First-principles data

Within vdW-DF-cx, NbNO in C2/m, monoclinic is found to have a calculated band gap of 1.59 eV. In experiments on NbNO (P21/c), the optical gap is 2.1 eV (at an unstated temperature, on a film).
WSSe in P-3m1 was studied in r2SCAN+rVV10 (remark: doubtful: it includes the strain energy of another functional's geometry), where its heat of formation equals -0.77 eV/atom.
A (010)-oriented surface of ordered MgSe$_{0.75}$Te$_{0.25}$ in Cm, monoclinic (6.5 Å thick) was studied in DFT (PBEsol), where its E$_{vac}$ − E$_{VBM}$ equals 5.95 eV.
MoReS2Se2 in P21/m was studied in PBE+D3(BJ), where its calculated band gap equals 0.00 eV.
chalcopyrite copper gallium telluride in I$\bar{4}$2d, tetragonal was studied in PW91, where its calculated direct band gap equals 0.256 eV. Experimentally, CuGaTe2 (I-42d) has a band gap of 1.23 eV (chalcopyrite).
Within rSCAN, a (001)-oriented surface of monoclinic zirconia in P2$_1$/c, monoclinic (10.6 Å thick) is found to have an E$_{vac}$ − E$_{VBM}$ of 7.51 eV.
BST50 in Amm2, orthorhombic was studied in PW91, where its calculated widest gap in the density of states around E$_F$ equals 2.186 eV and its calculated energy gap between occupied and unoccupied states equals 2.186 eV. In the lab, Ba0.5Sr0.5TiO3 (alloy, Pm-3m) shows an optical gap of 3.2 eV (film, spin-coated at 8000 rpm on Si(100), annealed 850 C, reflectance Tauc plot).
NbPS in Immm, orthorhombic was studied in LDA (VWN), where its density of states within about 0.2 eV of the Fermi energy equals 0.608 states/eV per atom.
Within DFT (PBE), a thin (100)-oriented layer of vanadium dioxide (about 9 Å thick, with sulfur in place of the outermost oxygen) is found to have a net magnetic moment μ of 0.33 μB/atom.
The (11-20) surface of GaAl4As3Sb2 in R3m (8.3 Å film) was studied in DFT (PBEsol), where its E$_{vac}$ − E$_{VBM}$ equals 5.06 eV.
A (11$\bar{2}$0)-oriented surface of alpha-germanium telluride (8.3 Å thick) was studied in DFT (PBE), where its CBM depth below vacuum equals 3.83 eV. In the lab, GeTe (R3m) shows an electron affinity of 4.2 eV (2e+20 carriers per cm³, from Al-Al2O3-GeTe junction, tunnelling).
Within DFT (PBEsol), a (010)-oriented surface of E-phase NiTiSi (3.6 Å thick) is found to have a WF of 4.53 eV.
Within PET-MAD-S 1.6 (machine-learned potential), zinc-blende mercury telluride is found to have a Voigt–Reuss–Hill shear modulus of 8.89 GPa, a Young's modulus (Voigt–Reuss–Hill average) of 24.74 GPa, a C11 of 43.14 GPa, a C12 of 35.24 GPa, a C44 of 15.18 GPa and a Poisson's ratio (Hill) of 0.391. Measurements on HgTe (F-43m) find a shear modulus of 14.6 GPa (290 K, Hill average from single-crystal stiffnesses), a Young's modulus of 39.4 GPa (290 K, Hill average from single-crystal stiffnesses), a C11 of 54.8 GPa (zincblende, 290 K), a C12 of 38.1 GPa (zincblende, 290 K), a C44 of 21.23 GPa (sphalerite, 300 K) and a Poisson's ratio of 0.344 (isotropic average of measured elastic constants).
Within r2SCAN meta-GGA, a (100)-oriented surface of InSc$_2$YN$_4$ in I$\bar{4}$m2, tetragonal (6.9 Å thick) is found to have a calculated band gap of 1.19 eV.
A B-on-C substitution (B$_{C}$) (site 4 of 4) in VSi$_3$C$_4$ in P3m1, trigonal (on 1 of 16 sublattice sites) was studied in DFT-LDA, where its density of states within about 0.4 eV of the Fermi energy equals 0.307 states/eV per atom, its spin polarization P close to the Fermi level equals 3.45 %, its total magnetization of the cell equals 0.550 μB and its largest on-site spin moment equals 0.175 μB.
Within PBE+D3(BJ), neutral S on the Se site (S$_{Se}$) (site 1 of 7) in ordered AlSe$_{0.875}$S$_{0.125}$ in Cm, monoclinic (periodic cell with 32 atoms) is found to have an average displacement of first-nearest-neighbor atoms away from the defect site of -0.045 Å and a maximum host-atom displacement Δr$_{max}$ of 0.046 Å.
A (0001)-oriented surface of Pb$_2$Mo in P6$_4$22, hexagonal (12.6 Å thick) was studied in DFT (PBEsol) (remark: doubtful: the cell's symmetry or starting geometry may have kept it from a lower structure), where its WF equals 4.12 eV.
lithium cuprate in Immm, orthorhombic was studied in DFT-LDA, where its V/N equals 9.3 Å³ per atom. Measurements on it find a volume of 9.85 Å³/atom (diffraction).
Within MACE-MPA-0+D3(BJ) (machine-learned potential), Y$_2$GeSiO$_7$ in Cm, monoclinic is found to have a θ$_D$ from elastic constants of 473.4 K.
Within DFT (PBE), the (110) surface of γ-TiAl in P4/mmm (17.9 Å film) is found to have a density of states within about 0.2 eV of the Fermi energy of 0.967 states/eV per atom.
Within PET-OMat-S (machine-learned potential), GaIn$_2$PAs$_2$ in P3m1, trigonal is found to have a heat of formation of -0.23 eV/atom.
Within DFT-LDA, a Cd-on-Ir substitution (Cd$_{Ir}$) in A15 IrTi$_3$ (Cd doping level: 12.5%) is found to have a density of states within about 0.4 eV of the Fermi energy of 1.294 states/eV per atom.
Within DFT (PBEsol), Ni$_3$Pt$_2$Co$_3$ in Pmmm, orthorhombic is found to have a density of states within about 0.4 eV of the Fermi energy of 1.240 states/eV per atom, a spin polarization P close to the Fermi level of -59.17 % and a largest on-site spin moment of 1.839 μB.
A 2D slab of carbon in R$\bar{3}$m, rhombohedral (layer count 2) was studied in r2SCAN+rVV10, where its lowest optical phonon frequency at Γ (imaginary shown as negative) equals -29.85 cm^-1.